First-principles data

Crystal & Symmetry & Case & Method & Remark & Result & experiment \\
\hline
ZrTaSi & #189 & - & DFT-HSE06 & - & cell volume per atom 17.8 Å³/atom & - \\
KCuTe & #187 & - & SevenNet-l3i5 (machine-learned potential) & - & G_H 13.84 GPa; VRH-averaged elastic modulus E 35.54 GPa; single-crystal elastic constant C11 78.43 GPa; single-crystal elastic constant C12 37.37 GPa; single-crystal elastic constant C13 9.38 GPa; single-crystal elastic constant C33 26.42 GPa & - \\
La3Co2Ni4 & C2/m & (010) surface, 7.9 Å film & DFT-r2SCAN & - & ⟨d_NN⟩ 2.424 angstrom; film thickness t from the outermost nuclear positions 5.899 angstrom; shortest nearest-neighbor distance 2.190 angstrom & - \\
Sc₄FeCo₃ & #139 & - & PET-OMat-S (machine-learned potential) & without LO-TO splitting & highest Γ-point phonon frequency 308 cm-1 & - \\
RuNi₃Si₈ & #69 & neutral missing Ni atom (site 2 of 2), 24-atom cell & DFT (LDA) & - & DOS within ~0.4 eV of E_F 0.271 states/eV per atom & - \\
UPdSn(10-10) slab & #194 & 8.5 Å film & DFT-HSE06 & - & magnetization M 0.94 μ_B/atom & - \\
Zn₃In₂Se₆ & #146 & Pb replacing In (site 2 of 2), 1 in 6 & DFT-r2SCAN & - & substitutional energy 1.51 eV & - \\
K2NaCuF6 & Fm-3m & - & PBEsol+DMFT & not the ground state & largest long-lived d-shell local moment in the paramagnetic state 1.796 μB; largest instantaneous d-electron local moment 1.843 μB & - \\
stishovite (SiO2) & P42/mnm & - & SOGGA & - & cell volume per atom 7.8 Å³/atom & volume = 7.75 Å³/atom (diffraction) \\
La₄PtSeS₂ & #10 & P replacing Se, 1 in 4 & r2SCAN+SOC & - & DOS within ~0.4 eV of E_F 0.650 states/eV per atom & - \\
ScZr₂Al₃ & #74 & - & DFT-r2SCAN & - & cell volume per atom 19.2 Å³/atom & - \\
LiCrBr₄ & - & neutral Cr antisite on the Li site in a sheet, 36-atom cell & DFT-HSE06 & doubtful & calculated largest spacing between adjacent energy levels near the Fermi level 1.522 eV; calculated energy gap between occupied and unoccupied states 1.522 eV & - \\